{"formula": "Co2PtRuSi8", "sg": "Pmm2", "xc": "DFT (PBEsol)", "density of states within about 0.4 eV of the Fermi energy [states/eV per atom]": 0.397}
{"formula": "Ba2LaO6Sb", "sg": "R-3", "case": "under biaxial strain of -2% in the (0001) plane", "xc": "DFT (PBE)", "E_strained − E_unstrained [meV per atom]": 7.711, "direction-averaged in-plane stress σip (positive for tension) [GPa]": -3.649}
{"formula": "LiZnNbO4", "sg": "P4122", "case": "-0.8% uniaxial strain along [001]", "xc": "vdW-DF-cx", "hole eff. mass (directional harmonic avg.) [m₀]": 2.463}
{"formula": "CoRh", "sg": "R-3m", "xc": "DFT (PBE)", "V/N [A^3/atom]": 12.8}
{"formula": "indium vanadate", "sg": "Cmmm", "xc": "DFT (PBEsol)", "V/N [A^3/atom]": 11.2, "experimental value": "InVO4 (Cmcm): volume = 13.53 Å³/atom (diffraction)"}
{"formula": "CoCuNi2", "sg": "R-3m", "xc": "PET-OMat-S (machine-learned potential)", "ΔHf [eV atom⁻¹]": 0.01}
{"formula": "Ba2O6SnTi", "sg": "P4/mmm", "xc": "DFT (PBEsol)", "effective mass of electrons [m₀]": 0.40}
{"formula": "Fe4Co", "sg": "Fmmm", "case": "+6.75% shear strain between [100] and [010]", "xc": "DFT (PBEsol)", "net magnetization [μB per atom]": 2.19}
{"formula": "GaInTe2", "sg": "P63mc", "xc": "PET-OMAD-S+D3(BJ) (machine-learned potential)", "ΔHf [eV atom⁻¹]": -0.21}
{"formula": "AuInO", "sg": "Cmme", "xc": "SCAN", "theoretical bandgap [eV]": 0.00}
{"formula": "HfTiN2", "sg": "P4/mmm", "case": "+2.4% shear strain between [100] and [001]", "xc": "DFT (PBEsol)", "density of states within about 0.2 eV of the Fermi energy [states/eV per atom]": 0.400, "mean Fermi velocity ⟨vF⟩ [10⁵ m/s]": 7.505}
{"formula": "Co3Au3InSn", "sg": "Pmm2", "xc": "DFT-LDA", "ΔHf [eV atom⁻¹]": 0.37}
{"formula": "ZnNb2Se6", "sg": "P42/mnm", "case": "at 2 GPa", "xc": "MACE-MPA-0 (machine-learned potential)", "V/N [A^3/atom]": 23.1}
{"formula": "CGe5Sn2", "sg": "R3m", "xc": "DFT (PBEsol)", "density of states within about 0.2 eV of the Fermi energy [states/eV per atom]": 0.102}
{"formula": "GeSi", "sg": "Imm2", "case": "under biaxial strain of -1.5% in the (001) plane", "xc": "GFN1-xTB (tight binding)", "V/N [A^3/atom]": 23.9}
{"formula": "InN3ScY", "sg": "Cmmm", "xc": "WC", "remark": "doubtful: it includes the strain energy of another functional's geometry", "total energy with respect to the I4mm-ordered phase [meV per atom]": 14.48}